Simulation summary

In the lab, unstrained TiIr (P4/mmm) shows a volume of 15.21 Å³/atom (diffraction).
Q: What does r2SCAN+rVV10 give for tetragonal TiIr (uniaxial strain ε = -0.8% along [110])?
A: The mean atomic volume is 15 Å³/atom.

Q: What does PET-MAD-S 1.6+D3(BJ) (machine-learned potential) give for Zr$_2$TiSn$_2$Se$_{10}$ in P3m1, #156?
A: The lowest optical phonon frequency at Γ (imaginary shown as negative) is 13.59 cm-1.

Q: What does GLLB-SC give for chalcopyrite MgGeAs$_2$ ((100) in-plane biaxial strain of +1.2%)?
A: The effective mass of electrons is 0.11 m₀.

Q: What does PBEsol give for NaBiS2 in Cm?
A: The heat of formation is -0.7 eV per atom.

Q: What does PBEsol give for BaScSiF in P4/nmm, #129?
A: The shear modulus (VRH average) is 23.71 GPa, the isotropic Young's modulus in the Voigt–Reuss–Hill (VRH) scheme is 60.36 GPa, the c$_{11}$ is 91.59 GPa, the c$_{12}$ is 24.06 GPa, the c$_{13}$ is 32.65 GPa and the c$_{33}$ is 49.87 GPa.

Task: estimate the PBEsol result for Ni$_{12}$AlAs$_3$ in P4/mmm, #123.
Answer: heat of formation -0.3 eV per atom

Task: estimate the PET-OMat-S (machine-learned potential) result for LaCo$_2$Ge$_2$ in I4/mmm, #139 (remark: without LO-TO splitting).
Answer: highest optical phonon frequency at Γ 271 cm-1

Q: What does MS-PBEl give for Cu$_2$CdSiSe$_2$Te$_2$ in C2, #5?
A: The directionally averaged hole effective mass (harmonic mean) is 0.199 m₀.

Q: What does PET-OMat-S (machine-learned potential) give for Li2CaY3S6 in C2/m?
A: The compression modulus is 57 GPa.

Task: estimate the HSE06 result for Ba2AgAuTe2F2 in P-4m2.
Answer: heat of formation -2.1 eV per atom

Q: What does SevenNet-0 (machine-learned potential) give for Pt$_2$Ag$_3$ in I4/mmm, #139?
A: The shear modulus (VRH average) is 25.79 GPa, the isotropic Young's modulus in the Voigt–Reuss–Hill (VRH) scheme is 72.82 GPa, the c$_{11}$ is 227.8 GPa, the c$_{12}$ is 80.30 GPa, the c$_{13}$ is 119.0 GPa and the c$_{33}$ is 155.0 GPa.

Q: What does PET-MAD-S 1.6 (machine-learned potential) give for MgHfNbAg in P4mm, #99?
A: The heat of formation is 0.0 eV per atom.

Q: What does PET-OMat-S (machine-learned potential) give for InGa$_6$N$_4$As$_3$ in R3m, #160?
A: The compression modulus is 88 GPa.

Task: estimate the HISS result for γ-MoC ((0001) in-plane biaxial strain of -0.75%).
Answer: density of states within about 0.2 eV of the Fermi energy 0.138 states/eV per atom

Q: What does PBEsol give for Sc$_5$Ag$_4$Zn in P4/mmm, #123 (uniaxial strain ε = -3% along [110])?
A: The density of states within about 0.2 eV of the Fermi energy is 0.874 states/eV per atom and the uniaxial tensile stress (negative in compression) is -2.727 GPa.

Task: estimate the TASK result for SnPbSeTe in P4/nmm, #129 ((001) in-plane biaxial strain of -0.75%).
Answer: median ħω of optical transitions 2.238 eV